DFT results

crystal	space group	theory	result	lab value
D022 TiAl₃	I4/mmm, #139	rVV10	unit-cell parameter a 3.838 Å; lattice parameter c 8.611 Å	a = 3.85, c = 8.59 Å (D0_22)
monoclinic Sb₂O₅	C2/c, #15	rVV10	unit-cell parameter a 12.947 Å; b-axis length 4.902 Å; lattice parameter c 5.535 Å; crystallographic angle β 103.66 deg	a = 12.65, b = 4.78, c = 5.42 Å (powder, X-ray diffraction, on the paper's own axes)
Tm2ZnS4	Pnma	SCAN	unit-cell parameter a 13.267 Å; b-axis length 7.715 Å; lattice parameter c 6.236 Å	a = 13.308, b = 7.769, c = 6.285 Å (diffraction, on the paper's own axes)
tetragonal SrCu₂O₂	I4₁/amd, #141	vdW-DF3-opt2	unit-cell parameter a 5.450 Å; lattice parameter c 9.834 Å	a = 5.469, c = 9.826 Å (powder)
rhombohedral PdCrO₂	R-3m, #166	PBE+U	unit-cell parameter a 2.973 Å; lattice parameter c 18.200 Å	a = 2.923, c = 18.093 Å (delafossite, 300 K, hexagonal setting, synchrotron X-ray powder diffraction)
trigonal RbFeMo₂O₈	P-3m1, #164	DFT (PBE)	unit-cell parameter a 5.754 Å; lattice parameter c 7.791 Å	a = 5.69, c = 7.48 Å
L21 Pd₂ZrSn	-	r2SCAN+rVV10	unit-cell parameter a 6.568 Å	a = 6.561 Å (cubic MnCu2Al-type full Heusler, 300 K, powder XRD)
Mg3Sb2	P-3m1	vdW-DF2	unit-cell parameter a 4.678 Å; lattice parameter c 7.505 Å	a = 4.54, c = 7.23 Å (trigonal)
zircon-type LuPO4	I41/amd	optB86b-vdW	unit-cell parameter a 6.815 Å; lattice parameter c 5.982 Å	a = 6.783, c = 5.947 Å (xenotime)
hexagonal Bi₂Ge₃O₉	P6₃/m, #176	MS2	unit-cell parameter a 6.975 Å; lattice parameter c 9.960 Å	a = 7.006, c = 9.786 Å (diffraction)
orthorhombic BaHo₂CuO₅	Pnma, #62	HSE06 hybrid DFT	unit-cell parameter a 12.093 Å; b-axis length 5.628 Å; lattice parameter c 7.119 Å	a = 12.182, b = 5.663, c = 7.134 Å (diffraction, on the paper's own axes)
Re4Si7	Cm	DFT (PBEsol)	unit-cell parameter a 23.077 Å; b-axis length 3.130 Å; lattice parameter c 8.286 Å; crystallographic angle β 92.69 deg	-